Computed values

Q: What does PBEsol give for ordered Si₀.₅Ge₀.₅ (space group P4₃22, #95)?
A: The volume is 21 Å³ per atom.

Task: estimate the OFR2 result for ordered Zn₀.₅Cd₀.₅O (space group P6̄m2, #187).
Answer: volume 14 Å³ per atom

Q: What does PET-OMAD-S (machine-learned potential) give for SnCd₃Te₄ (space group I4̄2m, #121)?
A: The volume is 37 Å³ per atom.

Task: estimate the PBEsol result for ordered MgS₀.₅Se₀.₅ (space group P3m1, #156).
Answer: volume 24 Å³ per atom

Task: estimate the PET-MAD-S 1.6 (machine-learned potential) result for Mg₆Ni₃RhCo₂ (space group Immm, #71) (biaxially strained by -2% in the (001) plane).
Answer: volume 13 Å³ per atom

Task: estimate the PET-OMAD-S+D3(BJ) (machine-learned potential) result for berndtite (SnS₂) (space group P3̄m1, #164) ([11̄00] axis strained uniaxially by -2%).
Answer: volume 21 Å³ per atom

Task: estimate the r2SCAN result for CsK3Ag2As2 (space group Pm).
Answer: volume 32 Å³ per atom

Q: What does PBEsol give for In2Te (space group R-3m) (at 2 GPa)?
A: The volume is 28 Å³ per atom.

Task: estimate the r2SCAN+SOC result for Sc3IrRuTl (space group I4/mmm).
Answer: volume 19 Å³ per atom

Task: estimate the PET-MAD-S 1.6 (machine-learned potential) result for Al₄GaAsSb₄ (space group R3m, #160) (biaxially strained by -1.5% in the (0001) plane).
Answer: volume 28 Å³ per atom

Task: estimate the PET-MAD-S 1.6 (machine-learned potential) result for RbCsH₂I₄ (space group I422, #97).
Answer: volume 40 Å³ per atom

Task: estimate the PET-OMat-S (machine-learned potential) result for TeO₃ (space group R3̄c, #167) ([0001] axis strained uniaxially by -1.6%).
Answer: volume 12 Å³ per atom
When unstrained TeO3 (R-3c) is measured, the volume is 11.35 Å³/atom (diffraction).

Q: What does SG4 give for SrCaLa2Rh (space group P4/mmm)?
A: The volume is 36 Å³ per atom.

Q: What does r2SCAN give for B₆P₂AsSb₃ (space group P3m1, #156) (biaxially strained by -2.4% in the (101̄0) plane)?
A: The volume is 15 Å³ per atom.

Q: What does GFN1-xTB (tight binding) give for AuNb₇ (space group P4/mmm, #123) (at a pressure of 16 GPa) (remark: doubtful: it relaxed to a cell whose proportions differ from the given one's by over 8%)?
A: The volume is 16 Å³ per atom.

Q: What does r2SCAN give for Mn₂N (space group P6₃/mmc, #194) (at a pressure of 2 GPa)?
A: The volume is 9 Å³ per atom.

Q: What does PBEsol give for Al₂AgNiRu (space group I4mm, #107) (biaxially strained by +2.25% in the (001) plane)?
A: The volume is 14 Å³ per atom.

Q: What does SevenNet-0 (machine-learned potential) give for PbHf₂N (space group P6₃/mmc, #194)?
A: The volume is 17 Å³ per atom.

Q: What does PET-MAD-S 1.6 (machine-learned potential) give for Ag (space group Fm-3m) (+1% uniaxial strain along [110])?
A: The volume is 18 Å³ per atom.
As measured, unstrained Ag (Fm-3m) has a volume of 17.05 Å³/atom (293 K, diffraction).

Task: estimate the HSE06 result for Mo₅NbTi₂ (space group C2/m, #12).
Answer: volume 16 Å³ per atom

Q: What does PET-OMat-S (machine-learned potential) give for Ni₃RuLu₂ (space group R3̄m, #166) (biaxially strained by -3.6% in the (101̄0) plane)?
A: The volume is 15 Å³ per atom.

Q: What does r2SCAN+rVV10 give for WB₂ (space group Cmmm, #65)?
A: The volume is 9 Å³ per atom.
Measurements on WB2 (P6/mmm) find a volume of 8.03 Å³/atom (diffraction).

Task: estimate the MS1 result for AgAlSe2 (space group Pmn21).
Answer: volume 25 Å³ per atom
In the lab, AgAlSe2 (I-42d) shows a volume of 23.83 Å³/atom (diffraction).

Q: What does PBEsol give for Cs₆Br₅Cl (space group P6̄2m, #189)?
A: The volume is 45 Å³ per atom.

Task: estimate the SCAN result for RhNa₂ (space group Fm3̄m, #225).
Answer: volume 27 Å³ per atom

Task: estimate the r2SCAN0 result for AlBP₂ (space group P4̄m2, #115).
Answer: volume 16 Å³ per atom

Q: What does r2SCAN give for GaCdPdBa (space group R3m, #160)?
A: The volume is 27 Å³ per atom.

Q: What does EAM (force field) give for PtNi (space group Pm3̄m, #221)?
A: The volume is 12 Å³ per atom.

Task: estimate the r2SCAN+SOC result for HgCs₂Cl (space group Cmcm, #63).
Answer: volume 47 Å³ per atom

Task: estimate the r2SCAN result for PbNiRuCd (space group F4̄3m, #216).
Answer: volume 17 Å³ per atom

Q: What does PBEsol give for ordered BaS₀.₂₅Se₀.₇₅ (space group P4/mmm, #123)?
A: The volume is 34 Å³ per atom.

Task: estimate the HSE06 result for SnHf₂ (space group Cmmm, #65) (biaxially strained by +1% in the (100) plane).
Answer: volume 22 Å³ per atom